At the GLLB-SC level, Sn₃SiGe₅C₉ (P31m, No. 157) ((0001) in-plane biaxial strain of -2%) shows a calculated electronic band gap of 1.9 eV.

According to HSE, SrPbTi₂O₆ (Fm3̄m, No. 225) has a calculated smallest direct gap of 3.249 eV.

In the lab, TaS2 (2H, P63/mmc) shows a highest zone-centre phonon of 400 cm⁻¹ (Raman spectroscopy). At the PBE+D3(BJ) level, 1T-tantalum disulphide (remark: without LO-TO splitting) shows a maximum zone-center phonon frequency (no LO-TO splitting) of 377 cm-1.

According to PET-OMAD-S (machine-learned potential), HfZrC₂ (P4/mmm, No. 123) (-3% [100] uniaxial strain) (remark: without LO-TO splitting) has a maximum zone-center phonon frequency (no LO-TO splitting) of 548 cm-1.

According to r²SCAN+rVV10, Nb2AlC MAX phase (P63/mmc) (remark: doubtful: it includes the strain energy of another functional's geometry) has an E_form of -0.6 eV per atom.

According to HSE06@PBE, ZrSiC₂ (P3m1, No. 156) (+2% [11̄00] uniaxial strain) has a calculated smallest direct gap of 1.428 eV.

At the CHGNet 0.3.0 (machine-learned potential) level, corundum-type In2O3 (R-3c) (-1.5% biaxial strain in the (0001) plane) shows an E(ε) − E(0) of 3.886 meV per atom and an avg. in-plane stress (+ = tension) of -3.256 GPa.

According to GGA-PBEsol, La₄CuAlO₈ (C2/m, No. 12) ((010) in-plane biaxial strain of +1.2%) has a calculated smallest direct gap of 0.389 eV.

According to GGA-PBEsol, Au₈O₃S (P4̄2m, No. 111) ((001) biaxial strain, ε∥ = +1.6%, ε⊥ = 0) has an average nearest-neighbor distance ⟨dNN⟩ of 2.079 Å, a shortest S nearest-neighbour distance of 2.245 Å and a first-shell S bond distance (max.) of 2.245 Å.

Experimentally, Si3N4 (P63/m) has an electronic permittivity of 4. At the GGA-PBEsol level, β-trisilicon tetranitride (P6₃/m, No. 176) shows a lowest zone-centre optic mode frequency (negative when imaginary) of 174.5 cm-1 and a mean clamped-ion dielectric constant of 4.307.

According to DFT-LDA, SnCuO2 (P4mm) has a ⟨vF⟩ of 3.263 10⁵ m/s.

At the GGA-PBEsol level, Ba₂ZrRuO₆ (Fm3̄m, No. 225) shows a near-Fermi-level density of states (DOS, window half-width ≈ 0.2 eV) of 0.259 states/eV per atom, a near-EF spin polarization of -88.35 % and a maximum local spin moment of 1.371 μB.

At the r²SCAN+D3(BJ) level, In₃Ga₅Se₆S₂ (P3m1, No. 156) shows a hole effective mass (harmonic mean over directions) of 0.352 mₑ.

According to GGA-PBEsol, Mg₂LaNbO₆ (Fm3̄m, No. 225) (remark: doubtful: the gap is so narrow that the bands may be inverted) has an average electron effective mass of 0.19 mₑ.

At the MS2 level, an ultrathin sheet of SnSSe (uniaxially strained in-plane by +0.75%, normal to a shortest lattice vector) shows an average electron effective mass of 0.37 mₑ.

At the rev-vdW-DF2 level, platinum monogermanide (PtGe) (P2₁3, No. 198) shows a near-Fermi-level density of states (DOS, window half-width ≈ 0.4 eV) of 0.305 states/eV per atom.

According to GGA-PBE, In₆SbAs₂P₃ (P31m, No. 157) ((0001) in-plane biaxial strain of +2%) (remark: without LO-TO splitting) has a maximum zone-center phonon frequency (no LO-TO splitting) of 283 cm-1.

At the revPBE+D3(BJ) level, potassium fluoride (KF) (Fm3̄m, No. 225) (-2% [001] uniaxial strain) (remark: doubtful) shows a hole effective mass (harmonic mean over directions) of 2.801 mₑ.

At the PET-OMat-S (machine-learned potential) level, cubic rubidium trifluorocadmate (Pm3̄m, No. 221) ([001]–[110] shear strain: +2.25%) shows an E(ε) − E(0) of 0.491 meV per atom and a shear stress σs of 0.378 GPa.

As measured, unstrained AlAs (F-43m) has a volume of 22.67 Å³/atom (diffraction). At the GFN1-xTB (tight binding) level, wurtzite AlAs (P63mc) (+1% biaxial strain in the (0001) plane) shows an atomic volume of 22 Å³/atom.

According to optB88-vdW, IrCuAl2 (P63mc) has a near-Fermi-level density of states (DOS, window half-width ≈ 0.2 eV) of 0.429 states/eV per atom.

Measurements on AlP (F-43m) find a zone-centre TO phonon of 439.4 cm⁻¹ (zincblende, single crystal). At the SCAN level, zincblende aluminum monophosphide (F4̄3m, No. 216) (remark: without LO-TO splitting) shows a maximum zone-center phonon frequency (no LO-TO splitting) of 440 cm-1.

According to PET-MAD-S 1.6 (machine-learned potential), Ga₂AsN₃ (R3, No. 146) has an atomic volume of 12 Å³/atom.

At the HSE06@PBE level, GaBP₂ (R3m, No. 160) shows a calculated smallest direct gap of 1.989 eV.

According to GGA-PBE, defect chalcopyrite cadmium indium telluride has a hole effective mass (harmonic mean over directions) of 0.184 mₑ.

According to DFT-LDA, KHF2 (I4/mcm) (+0.75% uniaxial strain along [100]) has an E(ε) − E(0) of 0.024 meV per atom and a uniaxial stress (tension positive) of 0.352 GPa.

According to PET-OMat-S (machine-learned potential), Sc2CoFeO6 (R3) has a B0 of 176 GPa.

At the rigid-ion Morse (force field) level, ZrTiO4 (I-4m2) (+3% uniaxial strain along [001]) shows an E(ε) − E(0) of 6.455 meV per atom and a uniaxial stress (tension positive) of 5.261 GPa.

According to HSE, Cu₃NbSe₂S₂ (Cmm2, No. 35) ((001) in-plane biaxial strain of -1%) has a calculated electronic band gap of 2.4 eV.

At the PET-OMat-S (machine-learned potential) level, Pd12Sn3Sb (Pmm2) shows an E_form of -0.5 eV per atom.

According to PBE+D3, Mg₄SeTe₃ (P4̄m2, No. 115) has an atomic volume of 32 Å³/atom.

At the GGA-PBE level, WHf₂SnS₈ (C2/m, No. 12) shows an atomic volume of 23 Å³/atom.